formula  space group  case  functional  remark  result  lab value
monoclinic In$_3$SbTe$_6$  Pm, no. 6  -  rev-vdW-DF2  -  E$_{form}$ -0.2 eV per atom  -
tetragonal Cu$_2$ZnSnS$_4$  I-42m, no. 121  Ge$_{\mathrm{Zn}}$, 1 in 4  HSE06  -  substitutional energy 2.6 eV  -
3R-MoS2  R3m  -  r²SCAN+rVV10  -  hole effective mass (harmonic mean over directions) 0.727 mₑ  MoS2 (2H, P63/mmc): hole mass = 0.8 m_e (in the basal plane, 20 K, ARPES)
24R-SiC  -  Li$_{\mathrm{Si}}$ (site 4 of 8), 12.5% Li  DD-r²SCANH  doubtful: the moment doesn't fit the electron count, so bands are partly filled on this k-mesh  theoretical highest occupied to lowest unoccupied eigenvalue gap 0.000 eV; net spin magnetic moment per cell 0.722 μB; largest single-site spin moment (m$_{max}$) 0.366 μB  -
tetragonal La$_2$ScPt$_4$Al$_3$  P-4m2, no. 115  Sc$_{\mathrm{Pt}}^{×}$ (site 1 of 3), 30-atom cell  HSEsol  -  electronic density of states near the Fermi level (within about 0.4 eV) 0.564 states/eV per atom  -
ZrMnPt2  I4/mmm  (100) surface, 8.0 Å film  PBEsol  -  electronic density of states near the Fermi level (within about 0.2 eV) 0.819 states/eV per atom; spin polarisation of the electronic states near the Fermi level -37.98 %; largest single-site spin moment (m$_{max}$) 4.175 μB  -
orthorhombic Zr$_2$Co$_3$Ni$_3$  Pmmm, no. 47  -  r2SCAN  -  magnetization M 0.3 μB per atom  -
monoclinic FeCo$_4$Ni$_8$  C2/m, no. 12  -  LDA  -  electronic density of states near the Fermi level (within about 0.4 eV) 1.215 states/eV per atom; spin polarisation of the electronic states near the Fermi level -57.20 %; largest single-site spin moment (m$_{max}$) 2.521 μB  -
ZrMo4  I4/m  -  r2SCAN  -  electronic density of states near the Fermi level (within about 0.2 eV) 0.543 states/eV per atom  -
monoclinic Pb$_6$SSe$_3$Te$_2$  C2/m, no. 12  -  PBEsol  -  E$_{form}$ -0.5 eV per atom  -
monoclinic ordered Mg$_{0.25}$Hg$_{0.25}$Zn$_{0.125}$Cd$_{0.375}$S  Pm, no. 6  -  MACE-MPA-0 (machine-learned potential)  -  bulk modulus 52 GPa  -
tetragonal RhAg$_8$ (100)  I4/mmm, no. 139  8.5 Å film  r2SCAN  -  E$_{surf}$ 1.1 J m⁻²  -